Simulation summary

According to DFT-LDA, ScCu2Si2 [I4/mmm] has a shear modulus of 77 GPa and a Young's modulus of 195 GPa. According to the study of adsorption in HSE06+D4 (starting from r²SCAN's structures), the (100) surface of Sc4GeP3 [Pm-3m] (remark: on one of two sides that nearly tie) has an adsorption energy of CO by HSE06+D4 of -0.80 eV and an adsorption energy of H less that of CO by HSE06+D4 of 0.21 eV. At the r2SCAN meta-GGA level, Ga$_{3}$Ta$_{2}$Zr$_{3}$C [P6$_{3}$/mcm] shows a bulk modulus of 159 GPa. At the r²SCAN+rVV10 level, the Al$_{2}$In$_{2}$Pd$_{7}$Ni (210) surface [Pm] (NSP calculation) shows a surface energy of 1.65 J/m2. According to r2SCAN meta-GGA, Rh$_{5}$La$_{6}$ [Amm2] has a magnetic moment of 0.00 μB/atom. According to HSE06 hybrid DFT, GaCuSiTe$_{4}$ [I-4] has a formation energy of -0.28 eV/atom. According to r2SCAN meta-GGA, Al$_{9}$Ni$_{3}$O$_{16}$ [P1] has a shear modulus of 75 GPa and a Young's modulus of 201 GPa. According to HSE06 hybrid DFT, Y$_{4}$Ba$_{3}$O$_{9}$ [R32] has a computed least direct gap of 4.79 eV and a computed band gap with spin-orbit coupling of 4.79 eV. As measured, Y4Ba3O9 (R3) has a band gap of 5.59 eV (powder, diffuse reflectance). According to r²SCAN+rVV10, SrNa$_{2}$TeI$_{2}$ [I4/mmm] has a formation energy of -1.64 eV/atom. At the DFT (PBEsol) level, Lu$_{2}$O$_{2}$Te [P2$_{1}$/m] shows a formation energy of -2.94 eV/atom. At the r2SCAN meta-GGA level, La$_{9}$BaGe$_{2}$S$_{8}$ [P4/nmm] shows a surface energy of the lowest termination of the easiest face of 0.38 J/m² and a work function of the lowest termination of the easiest face of 1.21 eV. At the r²SCAN+rVV10 level, BiSO$_{3}$F [P2$_{1}$/m] shows a density of 5.21 g/cm³, an energy above competing phases of 125 meV/atom and a cohesive energy of 4.09 eV/atom.